First-principles data

## face-centered cubic Cu, -0.8% biaxial strain in the (001) plane
CHGNet 0.3.0 (machine-learned potential) results
mean atomic volume: 12 Å³ per atom
expt.: unstrained Cu (Fm-3m): volume 11.81 Å³/atom (diffraction)

## PtCo3Si4 in Amm2
MACE-MPA-0 (machine-learned potential) results
formation energy per atom: -0.4 eV/atom